Simulation summary

CaCo2Ge2 (space group I4/mmm) | HISS | V/N: 15.7 Å3/atom
BaLaNO (space group Pca21) | GW (G0W0 from PBEsol) | theoretical direct gap E_g,dir: 1.671 eV
Al3NiPt (space group P3m1) | r²SCAN | unit cell dimension a: 4.114 Å | unit-cell parameter c: 5.045 Å | volumetric mass density: 7.518 g/cm^3 | average nearest-neighbor distance ⟨d_NN⟩: 2.472 Å
K2LiScBr6 (space group P4/mbm) | M06 | E_onset (α = 10 μm⁻¹): 4.717 eV | R at 589 nm: 8.325 % | refractive index n (λ = 589 nm): 1.811 | extinction coefficient κ (λ = 589 nm): 0.000 | refractive index n (λ = 193 nm): 1.723 | extinction coefficient κ (λ = 193 nm): 0.434
Ti3Ir (space group Immm) | GGA-PBEsol | compression modulus: 174 GPa
C3Se8 (space group P-1) | r²SCAN+D3(BJ) | effective mass of electrons: 1.73 m_e
MnAu2Ag6 (space group P-1), -2% axial strain in the [100] direction | v2-sregTM | density of states N(E) averaged over approximately E_F ± 0.2 eV: 0.343 states/eV per atom | spin polarization near the Fermi level: -17.73 % | maximum local spin moment: 4.022 μ_B
Zr3Pd4P4 (space group I-42m) | HSE | density of states N(E) averaged over approximately E_F ± 0.4 eV: 0.161 states/eV per atom
Fe2NiPd (space group P4/nmm) | GGA-PBEsol | density of states N(E) averaged over approximately E_F ± 0.2 eV: 0.737 states/eV per atom | spin polarization near the Fermi level: -55.63 % | maximum local spin moment: 2.776 μ_B | magneto-crystalline anisotropy energy per atom (positive values indicate an easy axis): 0.043 meV atom⁻¹ | magnetocrystalline anisotropy constant K (K > 0 for an easy axis): 0.571 MJ/m³ | local orbital moment on the most magnetic species: 0.061 μ_B
Co2CrGaO6 (space group R3), under biaxial strain of +1.6% in the (0001) plane | GGA-PBEsol | total magnetic moment per atom: 0.30 μB per atom
CoAgCu2Al6 (space group P3m1) | EAM (force field) | lowest zone-center optical phonon frequency (negative if imaginary): 37.90 cm⁻¹
Ge5Se2I6 (space group C2/m) | r²SCAN+rVV10 | volumetric mass density: 5.251 g/cm^3 | average nearest-neighbor distance ⟨d_NN⟩: 2.795 Å | unit cell dimension a: 13.64 Å | b-axis length: 4.159 Å | unit-cell parameter c: 14.45 Å | conventional unit cell angle β: 98.11 deg
HfTiNbGa (space group P4mm) | GGA-PBEsol | density of states N(E) averaged over approximately E_F ± 0.2 eV: 0.994 states/eV per atom | avg. Fermi velocity v_F: 3.410 10⁵ m/s | arithmetic mean of the Voigt and Reuss shear moduli: 47.44 GPa | Hill Young's modulus E_H: 127.1 GPa | stiffness matrix element C11: 173.0 GPa | stiffness matrix element C12: 130.7 GPa
cubic zirconium nitride | r²SCAN | compression modulus: 264 GPa; vs experimental value: bulk modulus 248 GPa
Fe2KSe2 (space group I4/mmm) | HSE | theoretical electronic band gap: 0.00 eV
VSn (space group P6/mmm) | vdW-DF | density of states N(E) averaged over approximately E_F ± 0.2 eV: 0.834 states/eV per atom